{"formula": "Sc2HfAlN", "sg": "#123", "xc": "PBEsol", "volume [Å³/atom]": 16.6}
{"formula": "CsMgAgSe2", "sg": "#67", "xc": "r2SCAN", "volume [Å³/atom]": 30.5}
{"formula": "La2ZnAl3", "sg": "#166", "xc": "HISS", "volume [Å³/atom]": 22.2}
{"formula": "WZrTa2Ge2", "sg": "#107", "xc": "HSE12s", "volume [Å³/atom]": 17.4}
{"formula": "AuAg4In3", "sg": "P-6m2", "xc": "HSEsol", "volume [Å³/atom]": 19.8}
{"formula": "Li2ZnGeS2Se2", "sg": "C2", "xc": "PET-OMAD-S (machine-learned potential)", "volume [Å³/atom]": 20.9}
{"formula": "In3AlN4", "sg": "#160", "xc": "HSE06", "volume [Å³/atom]": 14.2}
{"formula": "SiC", "sg": "#65", "case": "+1.6% biaxial strain in the (001) plane", "xc": "PBEsol+D3(BJ)", "volume [Å³/atom]": 14.6, "experimental value": "unstrained SiC (R3m): volume 10.36 Å³/atom (diffraction)"}
{"formula": "CdCuAg4", "sg": "#12", "xc": "PBEsol", "volume [Å³/atom]": 16.3}
{"formula": "LaCuAl2Ga", "sg": "I4mm", "case": "-1.5% biaxial strain in the (001) plane", "xc": "LDA", "volume [Å³/atom]": 18.1}
{"formula": "Mg4ZnO5", "sg": "#87", "xc": "r2SCAN", "volume [Å³/atom]": 9.4}
{"formula": "stannite-type Cu2ZnSiS4", "xc": "r2SCAN", "volume [Å³/atom]": 17.9, "experimental value": "Cu2ZnSiS4 (Pmn21): volume 18.26 Å³/atom (296 K, diffraction)"}
{"formula": "Mg2PdO4", "sg": "#65", "xc": "PBEsol", "volume [Å³/atom]": 10.8}
{"formula": "NiCuAl", "sg": "#44", "xc": "PBEsol", "volume [Å³/atom]": 11.7}
{"formula": "Hg4Se3Te", "sg": "#160", "case": "-1.2% biaxial strain in the (11-20) plane", "xc": "Stillinger-Weber (force field)", "volume [Å³/atom]": 29.1}
{"formula": "SrPd2Sn2", "sg": "#2", "xc": "HSE06", "volume [Å³/atom]": 23.9}
{"formula": "arsenopyrite-type FeAsTe", "case": "-2% uniaxial strain along [010]", "xc": "PBEsol", "volume [Å³/atom]": 17.1}
{"formula": "ZrTiMo", "sg": "#156", "xc": "WC", "volume [Å³/atom]": 17.5}
{"formula": "CsAuC2", "sg": "#131", "xc": "r2SCAN+SOC", "volume [Å³/atom]": 29.7}
{"formula": "Nb3IrPd2", "sg": "#123", "xc": "PBEsol", "volume [Å³/atom]": 15.7}
{"formula": "YTiAu2Ge2", "sg": "#156", "xc": "PBEsol", "volume [Å³/atom]": 18.5}
{"formula": "Pd2CuAl", "sg": "#69", "xc": "HSE06", "volume [Å³/atom]": 13.7}
{"formula": "NaIrS2", "sg": "R-3m", "xc": "PBEsol", "volume [Å³/atom]": 17.5}
{"formula": "TeSe3O", "sg": "#1", "case": "-2% biaxial strain in the (010) plane", "xc": "r2SCAN+D3(BJ)-ATM", "volume [Å³/atom]": 25.4}
{"formula": "Pb3SnSe4", "sg": "R-3m", "xc": "SOGGA11", "volume [Å³/atom]": 27.7}
{"formula": "Ba2AuSb", "sg": "P4/mmm", "xc": "vdW-DF3-opt1", "volume [Å³/atom]": 33.8}
{"formula": "BaMgAl", "sg": "#139", "case": "+2% uniaxial strain along [110]", "xc": "PBEsol", "volume [Å³/atom]": 31.1}
{"formula": "BaPtS", "sg": "#194", "xc": "PET-OMAD-S (machine-learned potential)", "volume [Å³/atom]": 22.9}
{"formula": "AuAs3O8", "sg": "#12", "xc": "HSE12s", "volume [Å³/atom]": 14.9}
{"formula": "In4N2PSb", "sg": "#156", "xc": "PBEsol", "volume [Å³/atom]": 21.7}
{"formula": "HfNi2Si3", "sg": "#115", "xc": "HISS", "volume [Å³/atom]": 14.5}
{"formula": "NbMo2C2N", "sg": "#38", "xc": "HSE06", "volume [Å³/atom]": 10.3}